{"compound": "ordered YSc1.5In0.5N3", "space_group": "Pmmm", "system": "substitutional Al impurity at the In site (Al_In), 1 in every 4 substituted", "method": "hybrid DFT (HSE06)", "theoretical widest gap near the Fermi level [eV]": 1.484, "theoretical gap between filled and empty levels [eV]": 1.484}
{"compound": "magnesium indium selenide (MgIn2Se4)", "space_group": "I-42m", "system": "substitutional S impurity at the Se site (S_Se), S doping level: 3.12%", "method": "DD-RSH-CAM", "remark": "doubtful: the k-mesh, or the interpolation on it, may be too coarse", "theoretical widest gap near the Fermi level [eV]": 2.456, "theoretical gap between filled and empty levels [eV]": 2.456}
{"compound": "AgIn5S4Se4", "space_group": "P-42m", "method": "hybrid DFT (HSE06)", "theoretical widest gap near the Fermi level [eV]": 1.207, "theoretical gap between filled and empty levels [eV]": 1.207}
{"compound": "silver selenite (Ag2SeO3)", "space_group": "P21/c", "system": "substitutional Ga impurity at the Se site (Ga_Se), 1 in every 8 substituted", "measured": "undoped Ag2SeO3 (P21/c): band gap 3.72 eV (powder, diffuse reflectance)", "method": "hybrid DFT (HSE06)", "theoretical widest gap near the Fermi level [eV]": 1.533, "theoretical gap between filled and empty levels [eV]": 1.359, "net spin moment of the cell [μB]": 1, "largest spin moment on one atom [μB]": 0.379}
{"compound": "1T-tin disulfide", "system": "substitutional Pd impurity at the Sn site (Pd_Sn), 1 in every 9 substituted", "measured": "SnS2 (P-3m1): band gap 2.2 eV (n-type)", "method": "hybrid DFT (HSE06)", "theoretical widest gap near the Fermi level [eV]": 2.010, "theoretical gap between filled and empty levels [eV]": 2.010}
{"compound": "ordered Ta0.5Nb1.5O5", "space_group": "P1", "system": "neutral Ta-on-Nb antisite defect (Ta_Nb) (site 3 of 3), 28 atoms per supercell", "method": "hybrid DFT (HSE06)", "theoretical widest gap near the Fermi level [eV]": 3.852, "theoretical gap between filled and empty levels [eV]": 3.852}
{"compound": "ordered Mg0.125Cd0.875S", "space_group": "P3m1", "system": "substitutional Ag impurity at the Cd site (Ag_Cd) (site 2 of 3), 1 in every 14 substituted", "method": "revM06", "remark": "doubtful: a hybrid seldom loses a moment, so this one has probably kept a false state from its start", "theoretical widest gap near the Fermi level [eV]": 2.564, "theoretical gap between filled and empty levels [eV]": 0.000, "net spin moment of the cell [μB]": 0.000, "largest spin moment on one atom [μB]": 0.000}
{"compound": "In2GaAl3P6", "space_group": "P3m1", "method": "PBEsol+D3(BJ)", "theoretical widest gap near the Fermi level [eV]": 1.017, "theoretical gap between filled and empty levels [eV]": 1.017}
{"compound": "X2-Sc2SiO5", "space_group": "C2/c", "method": "DFT (r2SCAN)", "theoretical widest gap near the Fermi level [eV]": 5.056, "theoretical gap between filled and empty levels [eV]": 5.056}
{"compound": "Mg3CdZn2S6", "space_group": "R3m", "method": "MN12-SX", "theoretical widest gap near the Fermi level [eV]": 2.884, "theoretical gap between filled and empty levels [eV]": 2.884}
{"compound": "ordered CdS0.25Se0.75", "space_group": "Pmn21", "system": "substitutional Sb impurity at the Se site (Sb_Se) (site 1 of 2), 1 in every 12 substituted", "method": "hybrid DFT (HSE06)", "remark": "doubtful", "theoretical widest gap near the Fermi level [eV]": 0.672}
{"compound": "corundum-type indium sulfide", "system": "substitutional Co impurity at the In site (Co_In), 1 in every 12 substituted", "measured": "undoped In2S3 (β, I41/amd): band gap 2.1 eV (indirect)", "method": "GW (G0W0@r²SCAN)", "theoretical widest gap near the Fermi level [eV]": 1.443, "theoretical gap between filled and empty levels [eV]": 1.443}
{"compound": "Cd4OF6", "space_group": "P42/nmc", "system": "neutral Cd self-interstitial (Cd_i), 44 atoms per supercell", "method": "DFT (PBEsol)", "theoretical widest gap near the Fermi level [eV]": 1.389, "theoretical gap between filled and empty levels [eV]": 0.264}
{"compound": "SrV2P4O14", "space_group": "P-1", "system": "substitutional N impurity at the O site (N_O) (site 5 of 7), 1 in every 28 substituted", "method": "hybrid DFT (HSE06)", "remark": "doubtful", "theoretical widest gap near the Fermi level [eV]": 3.154}
{"compound": "ilmenite-type magnesium metagermanate", "space_group": "R-3", "system": "substitutional Co impurity at the Mg site (Co_Mg), 1 in every 8 substituted", "measured": "undoped MgGeO3 (Pbca): optical gap 5.68 eV (polycrystal, 295 K, diffuse reflectance)", "method": "r²SCANh", "theoretical widest gap near the Fermi level [eV]": 3.789, "theoretical gap between filled and empty levels [eV]": 3.789, "net spin moment of the cell [μB]": 3, "largest spin moment on one atom [μB]": 2.653}
{"compound": "Mg3CdSn2O8", "space_group": "Imm2", "system": "neutral Cd-on-Sn antisite, 28-atom cell", "method": "DFT (PBEsol)", "remark": "doubtful: the moment doesn't fit the electron count, so bands are partly filled on this k-mesh", "theoretical widest gap near the Fermi level [eV]": 1.632, "theoretical gap between filled and empty levels [eV]": 0.000}
{"compound": "thortveitite-type indium germanate", "space_group": "C2/m", "system": "substitutional Re impurity at the Ge site (Re_Ge), 1 in every 8 substituted", "measured": "undoped In2Ge2O7 (C2/m): band gap 4.43 eV", "method": "DFT (r2SCAN)", "remark": "doubtful: the moment doesn't fit the electron count, so bands are partly filled on this k-mesh", "theoretical widest gap near the Fermi level [eV]": 2.076, "theoretical gap between filled and empty levels [eV]": 0.000}
{"compound": "Al3PAsSb", "space_group": "C222", "system": "substitutional N impurity at the As site (N_As), N doping level: 25%", "method": "PBEsol0", "theoretical widest gap near the Fermi level [eV]": 1.367, "theoretical gap between filled and empty levels [eV]": 1.367}
{"compound": "Ag2BiInS4", "space_group": "Pmn21", "method": "hybrid DFT (HSE06)", "theoretical widest gap near the Fermi level [eV]": 1.868, "theoretical gap between filled and empty levels [eV]": 1.868}
{"compound": "NaAg2PS4", "space_group": "I-42m", "system": "neutral Ag-on-P antisite defect (Ag_P), 32 atoms per supercell", "method": "hybrid DFT (HSE06)", "theoretical widest gap near the Fermi level [eV]": 1.579, "theoretical gap between filled and empty levels [eV]": 0.000}
{"compound": "Hg3Zn4Te7", "space_group": "Cm", "system": "substitutional Ag impurity at the Zn site (Ag_Zn) (site 1 of 4), 1 in every 12 substituted", "method": "hybrid DFT (HSE06)", "theoretical widest gap near the Fermi level [eV]": 0.838, "theoretical gap between filled and empty levels [eV]": 0.000}
{"compound": "Rb2Ag2ZrS2Se2", "space_group": "C2", "system": "substitutional La impurity at the Zr site (La_Zr), 1 in every 4 substituted", "method": "r²SCAN-L", "theoretical widest gap near the Fermi level [eV]": 1.966, "theoretical gap between filled and empty levels [eV]": 0.000}
{"compound": "melilite-type Sr2MnSi2O7", "system": "neutral Sr-on-Mn antisite defect (Sr_Mn), 48 atoms per supercell", "method": "PBE0-1/3", "theoretical widest gap near the Fermi level [eV]": 5.586, "theoretical gap between filled and empty levels [eV]": 5.586, "net spin moment of the cell [μB]": 15, "largest spin moment on one atom [μB]": 4.276}
{"compound": "K2YSbS4", "space_group": "P2/m", "method": "DFT (r2SCAN)", "theoretical widest gap near the Fermi level [eV]": 1.870, "theoretical gap between filled and empty levels [eV]": 1.870}
{"compound": "KTl2TaSe4", "space_group": "I-42m", "system": "neutral Se vacancy (V_Se), 32 atoms per supercell", "method": "PBE0-1/3", "remark": "doubtful", "theoretical widest gap near the Fermi level [eV]": 2.166}
{"compound": "ordered Sc0.25In0.5Al0.25N", "space_group": "Amm2", "system": "neutral In self-interstitial (In_i), 32 atoms per supercell", "method": "hybrid DFT (HSE06)", "theoretical widest gap near the Fermi level [eV]": 1.488, "theoretical gap between filled and empty levels [eV]": 0.000}
{"compound": "RbSn2Cl5", "space_group": "Fmmm", "system": "substitutional Au impurity at the Sn site (Au_Sn), 1 in every 8 substituted", "method": "r²SCANh", "theoretical widest gap near the Fermi level [eV]": 2.720, "net spin moment of the cell [μB]": 1, "largest spin moment on one atom [μB]": 0.234}
{"compound": "Ga3Al3P4As2", "space_group": "P-4m2", "system": "In substituting for Ga (next to 4 As), 1 in 12", "method": "hybrid DFT (HSE06)", "theoretical widest gap near the Fermi level [eV]": 2.069, "theoretical gap between filled and empty levels [eV]": 2.069}
{"compound": "beta-TaNO", "system": "substitutional Y impurity at the Ta site (Y_Ta), 1 in every 8 substituted", "measured": "undoped TaNO (P21/c): band gap 2.29 eV", "method": "DD-PBE0", "theoretical widest gap near the Fermi level [eV]": 2.486, "theoretical gap between filled and empty levels [eV]": 2.486}
{"compound": "Ga3NP2", "space_group": "Imm2", "system": "neutral Ga vacancy (next to 2 N and 2 P), 30-atom cell", "method": "DFT (PBEsol)", "theoretical widest gap near the Fermi level [eV]": 0.237, "theoretical gap between filled and empty levels [eV]": 0.000}
{"compound": "MnAlSi", "space_group": "I4mm", "system": "substitutional Bi impurity at the Si site (Bi_Si), 1 in every 16 substituted", "method": "hybrid DFT (HSE06)", "theoretical widest gap near the Fermi level [eV]": 1.615, "theoretical gap between filled and empty levels [eV]": 0.000}
{"compound": "langasite-type Ca3Al3Si2NbO14", "system": "substitutional Ga impurity at the Al site (Ga_Al), 1 in every 6 substituted", "method": "DFT (LDA)", "theoretical widest gap near the Fermi level [eV]": 3.864, "theoretical gap between filled and empty levels [eV]": 3.864}